Computed values

O<sub>2</sub>Ti [Pa-3, #205], lattice fixed to that of SnO<sub>2</sub> by DFT-HSE06 -> calculated band gap 2.47 eV; vs expt.: unstrained O2Ti (phase not stated): band gap 3.0 eV (bulk)
tetragonal O<sub>3</sub>W [P4/nmm, #129], -0.8% isotropic strain within the (001) plane by PET-MAD-S 1.6 (machine-learned potential) -> average volume per atom 13.8 Å^3/atom; vs expt.: unstrained O3W (P4/nmm): volume 13.83 Å³/atom (diffraction)
Sb16Te3 [R-3m], +3% biaxial strain in the (0001) plane, other dimensions held by PBE+D3(BJ) -> average distance from each atom to its closest neighbor 3.002 Å, minimum first-shell distance around Te 3.054 Å, longest Te bond length in the first coordination shell 3.199 Å
SSn [Fm-3m, #225], lattice fixed to that of GeS by DFT (LDA) -> elastic stiffness c11 354.1 GPa, elastic stiffness c12 43.57 GPa, elastic stiffness c44 -26.77 GPa